Formula & Symmetry & System & Method & Remark & Calculated band gap [eV] & measured \\
\hline
V2WMo2 & #166 & (0001) facet, 17.7 Å film & DFT (r2SCAN) & - & 0.00 & - \\
Ti2VSi2Ge & #65 & (100) facet, 10.6 Å film & r2SCAN+rVV10 & - & 0.00 & - \\
beta-RbCrCl3 & - & (100) facet, 12.0 Å film & DFT-PBEsol & not the ground state & 0.22 & - \\
Ag2HgI4 & #121 & (101) facet, 17.0 Å film & hybrid DFT (HSE06) & - & 2.56 & Ag2HgI4 (I-4): band gap 2.45 eV (nanostructure, diffuse reflectance) \\
FrRbK2Br3Cl & #6 & - & MS1 & - & 4.95 & - \\
MgLaGa2Al & #119 & - & hybrid DFT (HSE06) & - & 0.00 & - \\
AgSe2TaO7 & #63 & - & HSE12 & - & 4.27 & band gap 3.55 eV (powder, 295 K, diffuse reflectance) \\
CdPb2Sn3Te5S & P1 & - & SG4 & - & 0.00 & - \\
Ni5Zn2As & I4/mmm & - & hybrid DFT (HSE06) & - & 0.00 & - \\
ScTeCl & #59 & - & CAM-B3LYP & - & 3.86 & - \\
CoNiCu3 & #107 & (110) facet, 5.3 Å film & DFT-PBEsol & - & 0.00 & - \\
Ca2Cu2Sn & C2/c & (010) surface, 11.2 Å film & hybrid DFT (HSE06) & - & 0.00 & - \\
Cu4TeSeS2 & P1 & - & HSE12s & - & 0.00 & - \\
In4GaAs4N & #87 & - & DFT (r2SCAN) & - & 0.00 & - \\
Cs2TaBr2I4 & #12 & (110) facet, 19.3 Å film & hybrid DFT (HSE06) & - & 0.00 & - \\
TiSi2C3 & Imm2 & - & optB86b-vdW & - & 1.04 & - \\
Cr3Si4 & #139 & (110) facet, 10.7 Å film & hybrid DFT (HSE06) & - & 0.00 & - \\
Mg2PdAl & #194 & (0001) facet, 4.3 Å film & DFT (r2SCAN) & - & 0.00 & - \\
ScAgAs2 & P4/nmm & (100) surface, 9.6 Å film & DFT (r2SCAN) & - & 0.00 & - \\
CsLiCl2 & P4/nmm & - & PBEsol+D3 & - & 4.93 & - \\
lithium niobate-type MgTiO3 & - & (11-20) facet, 5.1 Å film & LDA+U & - & 3.33 & bulk MgTiO3 (R-3): band gap 3.7 eV (298 K) \\
Sr8Ag & I4/mmm & (001) surface, 4.4 Å film & HISS & - & 0.00 & - \\
Ba2SrAu6 & #191 & - & DFT (r2SCAN) & - & 0.00 & - \\
La2GeI2 & #166 & nanosheet, 3 layers & rVV10 & - & 0.38 & - \\